Calculated properties

Measurements on CdSe0.8Te0.2 (alloy, P63mc) find a band gap of 1.56 eV (film, optical absorption). Calculations on ordered CdSe0.8Te0.2 (space group No. 160) (+1% biaxial strain in the (11-20) plane, other dimensions held) with r²SCAN yield a calculated smallest direct gap of 0.382 eV.

Calculations on C10H9ClN2O (space group No. 2) with HSE06+D3 yield a calculated smallest direct gap of 4.148 eV.